Computed values

PET-OMAD-S (machine-learned potential) predicts that Ta4Ti2C3 [P3m1] has a cell volume per atom of 13.3 Å^3/atom.
r²SCAN predicts that CaNiZnAl$_2$ [I4mm] has a cell volume per atom of 17.9 Å^3/atom.
r²SCAN predicts that Sn2Si3C3 [Pm] (+0.5% biaxial strain in the (100) plane) has a cell volume per atom of 15.2 Å^3/atom.
PET-MAD-S 1.6 (machine-learned potential) predicts that YScNb2Ge2 [P4mm] has a cell volume per atom of 20.4 Å^3/atom.
r²SCAN predicts that CuGaSTe [I2$_1$2$_1$2$_1$] has a cell volume per atom of 22.7 Å^3/atom.
PET-MAD-S 1.6 (machine-learned potential) gives CaAgCuSi$_2$ [I$\bar{4}$m2] (4.5 GPa) a cell volume per atom of 16.8 Å^3/atom.
GGA-PBEsol predicts that Zr$_3$Sn [Pm$\bar{3}$m] has a cell volume per atom of 21.5 Å^3/atom. In experiments on Zr3Sn (Pm-3n), the volume is 22.31 Å³/atom (diffraction).
SevenNet-0+D3(BJ) (machine-learned potential) gives Li$_2$AgAuS$_2$ [C2/m] a cell volume per atom of 18.2 Å^3/atom.
MS-B86bl predicts that Ga$_6$P$_5$Sb [P3m1] has a cell volume per atom of 21.8 Å^3/atom.
r²SCAN predicts that ZrRu$_3$O$_8$ [Immm] has a cell volume per atom of 11.0 Å^3/atom.
r2SCAN+D3(BJ)+SOC gives RbTaSCl$_4$ [C2] a cell volume per atom of 27.4 Å^3/atom.
DFT-LDA gives Au2AgSn [I-4m2] a cell volume per atom of 18.0 Å^3/atom.
GGA-PBEsol predicts that Zn$_2$PdPt$_3$Si$_4$ [C2] has a cell volume per atom of 15.9 Å^3/atom.
optB86b-vdW predicts that K2AuBr2Cl2 [Cmmm] has a cell volume per atom of 30.4 Å^3/atom.
PET-MAD-S 1.6 (machine-learned potential) gives LiAl$_2$S$_3$I [Cm] a cell volume per atom of 23.7 Å^3/atom.
r²SCAN gives TiIrZnCu [F-43m] a cell volume per atom of 13.9 Å^3/atom.
r²SCAN gives Nb5Ga [P2/m] a cell volume per atom of 17.5 Å^3/atom.
r2SCAN+D3(BJ)-ATM predicts that Rb$_2$PdSSe [Imm2] has a cell volume per atom of 27.5 Å^3/atom.
HISS predicts that Ga2PSb [Cm] has a cell volume per atom of 23.8 Å^3/atom.
r2SCAN+rVV10 gives FeRh2In [R-3m] (remark: not the ground state) a cell volume per atom of 14.8 Å^3/atom.
MACE-MPA-0 (machine-learned potential) gives NiAs-type BaO ((11$\bar{2}$0)-plane biaxial strain: -3%) a cell volume per atom of 20.9 Å^3/atom.
HSE12s predicts that Y3AgAu2Cu3In3 [Imm2] has a cell volume per atom of 19.9 Å^3/atom.
GGA-PBEsol predicts that Hg$_2$SeTe [P3m1] has a cell volume per atom of 31.7 Å^3/atom.
SCAN+rVV10 gives Co$_2$SiGe$_2$ [P$\bar{3}$m1] a cell volume per atom of 12.6 Å^3/atom.
GGA-PBEsol gives NaCa$_2$BiO [P4/mmm] a cell volume per atom of 21.4 Å^3/atom.
GGA-PBEsol gives Hg$_3$In$_3$As$_2$PSe$_3$ [Cm] ((010)-plane biaxial strain: +1.5%) a cell volume per atom of 28.4 Å^3/atom.
r2SCAN+rVV10+SOC predicts that CsI3 [R-3m] has a cell volume per atom of 45.5 Å^3/atom. In experiments on CsI3 (Pnma), the volume is 47.45 Å³/atom (diffraction).
DFT-LDA gives HgZnSe2 [I-42d] (at 4.5 GPa) a cell volume per atom of 23.0 Å^3/atom.
rev-vdW-DF2 gives AlBN$_2$ [Cm] ((001)-plane biaxial strain: -0.75%) a cell volume per atom of 8.9 Å^3/atom.
HSE gives Cs$_2$TeBr$_4$I$_2$ [I4/mmm] a cell volume per atom of 42.4 Å^3/atom.
r2SCAN+D3(BJ)+SOC predicts that LuIr [P6$_3$/mmc] (uniaxial strain ∥ [0001]: +2.4%) has a cell volume per atom of 21.3 Å^3/atom. In experiments on unstrained LuIr (Pm-3m), the volume is 18.46 Å³/atom (diffraction).
GGA-PBEsol predicts that Al$_5$P$_3$As$_2$ [R3m] has a cell volume per atom of 21.4 Å^3/atom.